[PBE+D3(BJ)] PbLi2GeS4 (I-4): energy of formation = -0.8 eV per atom
[PBE+D3(BJ)] fluorite-type barium chloride: calculated band gap = 5.8 eV
[MACE-MPA-0 (machine-learned potential)] Co2Pd3Si10 (I4/mmm): volume = 15 Å³ per atom
[DFT (PBE)] Fe2OF3 (Cmcm) (remark: not the ground state; doubtful): density of states within about 0.4 eV of the Fermi level = 0.685 states/eV per atom, spin polarisation near the Fermi level = -82.33 %, energy relative to the Amm2 structure = 25.43 meV/atom
[BLYP] VSnS4, sheet: density of states within about 0.2 eV of the Fermi level = 0.428 states/eV per atom, spin polarisation near the Fermi level = 68.31 %, largest spin moment on one atom = 0.721 μB
[DFT (PBE)] cubic BiBa2SbO6, +1% uniaxial strain along [111]: volume = 16 Å³ per atom [experimental value: unstrained BiBa2SbO6 (Fm-3m): volume 15.79 Å³/atom (diffraction)]
[DFT (PBEsol)] ruthenium diboride (Fddd) (remark: doubtful): density of states within about 0.2 eV of the Fermi level = 0.095 states/eV per atom
[WC] alpha-silicon nitride: calculated band gap = 4.6 eV [experimental value: optical gap 5.6 eV (powder, diffuse reflectance edge)]
[DFT (PBEsol)] TaTi (Pmmn): density of states within about 0.4 eV of the Fermi level = 1.256 states/eV per atom
[DFT (PBEsol)] yuanjiangite (SnAu), at 4 GPa: change in volume = -3.868 %
[PET-OMat-S (machine-learned potential)] Al3P3As8 (P-6): energy of formation = 0.1 eV per atom
[r2SCAN meta-GGA] anatase titanium dioxide: hole mass (harmonic mean over directions) = 1.506 m_e [experimental value: hole mass 0.8 m_e (anatase)]
[PET-OMAD-S (machine-learned potential)] VRuO4 (P2_1/c), +2% biaxial strain in the (001) plane: energy relative to the unstrained cell = 10.44 meV/atom, mean in-plane stress, positive in tension = 9.192 GPa
[DFT (PBEsol)] LaCsS2 (R-3m), +2% biaxial strain in the (0001) plane: strain normal to the (0001) plane = -1.469 %
[DFT (PBE)] CrW3O12 (Pmmm): density = 6.082 g/cm³, mean distance to the nearest neighbour = 1.878 Å, lattice constant a = 3.804 Å, lattice constant b = 5.342 Å, lattice constant c = 10.69 Å, mean distance from the Cr site to its 6 nearest neighbours = 1.844 Å
[DFT (PBE)] Mn2Pt (Immm) (remark: not the ground state): density = 11.34 g/cm³, mean distance to the nearest neighbour = 2.711 Å, lattice constant a = 2.814 Å, lattice constant b = 3.878 Å, lattice constant c = 8.185 Å, mean distance from the Mn site to its 12 nearest neighbours = 2.763 Å
[DFT (PBEsol)] potassium tungstate (C2/m), +0.8% biaxial strain in the (001) plane: longest distance from O to its first shell of neighbours = 1.786 Å, strain normal to the (001) plane = -0.375 %
[DFT (PBE)] praseodymium oxychloride (P4/nmm), +3% biaxial strain in the (001) plane, other dimensions held: density of states within about 0.2 eV of the Fermi level = 4.086 states/eV per atom, spin polarisation near the Fermi level = 100 %, largest spin moment on one atom = 1.962 μB
[DFT-LDA] Li2AgSb (Cmcm), +1.6% biaxial strain in the (001) plane: volume = 19 Å³ per atom [experimental value: unstrained Li2AgSb (F-43m): volume 17.83 Å³/atom (diffraction)]
[PBE+D3(BJ)] V2Hf3Se10 (P-3m1), -1.5% biaxial strain in the (0001) plane: strain normal to the (0001) plane = 0.813 %
[HSE06 hybrid DFT] 1T-titanium ditelluride (P-3m1), on the lattice of ZrTe2: calculated band gap = 0.0 eV [experimental value: unstrained TiTe2 (P-3m1): band gap 0 eV (metallic, no gap)]
[PET-MAD-S 1.6 (machine-learned potential)] TlGeI3 (Cmcm) (remark: without LO-TO splitting): top optical phonon = 131 cm⁻¹
[BLYP] VIn2CS (P-6m2): density of states within about 0.2 eV of the Fermi level = 0.575 states/eV per atom, spin polarisation near the Fermi level = 66.00 %, shear modulus (Hill average) = 20.22 GPa, Young's modulus (Hill average) = 54.29 GPa, elastic constant C11 = 99.04 GPa, elastic constant C12 = 52.85 GPa
[LDA (VWN)] MoSSe (P3m1), on the lattice of HfSSe (remark: doubtful): density of states within about 0.2 eV of the Fermi level = 0.614 states/eV per atom